KTiSe2 [#160], ε_biax = -3% in the (0001) plane by AM05 -> density of states within about 0.2 eV of the Fermi level 0.640 states/eV per atom, mean Fermi velocity 2.991 10⁵ m/s, largest spin moment on one atom 0.000 μB
Ti2SiGe [C2/m] by DFT (r2SCAN) -> formation energy -0.5 eV per atom
Ag2Ta8O21 [#12] by SevenNet-l3i5 (machine-learned potential) -> shear modulus (Hill average) 65.65 GPa, Young's modulus (Hill average) 179.6 GPa, Poisson's ratio (Hill average) 0.368, longitudinal speed of sound in a polycrystal 5.850 km/s, transverse speed of sound in a polycrystal 2.675 km/s, elastic Debye temperature 395.7 K
Pb2HgSn2Te5 [#99], P = 4 GPa by DFT (LDA) -> volume 28 Å³ per atom
iron distannide (FeSn2) [#69], uniaxially strained by +2% along [001], zero transverse strain by DFT (PBE) -> density of states within about 0.4 eV of the Fermi level 0.592 states/eV per atom, largest spin moment on one atom 1.938 μB, energy relative to the unstrained cell 4.122 meV/atom, uniaxial stress, positive in tension 3.305 GPa [lab value: unstrained FeSn2 (I4/mcm): ordered moment 1.7 μB (for Fe, at 5 K)]
TaMo3S6Se2 [#44], +2% axial strain in the [100] direction by PBE+D3(BJ) -> energy relative to the unstrained cell 4.243 meV/atom, uniaxial stress, positive in tension 3.668 GPa
willemite-II silicon nitride by WC -> volume 10 Å³ per atom [lab value: Si3N4 (P63/m): volume 10.39 Å³/atom (200 K, diffraction)]
Co2HfSi2 [#139], ε_biax = +0.8% in the (001) plane by DFT (PBEsol) -> density of states within about 0.2 eV of the Fermi level 0.547 states/eV per atom, energy relative to the unstrained cell 1.953 meV/atom, mean in-plane stress, positive in tension 2.688 GPa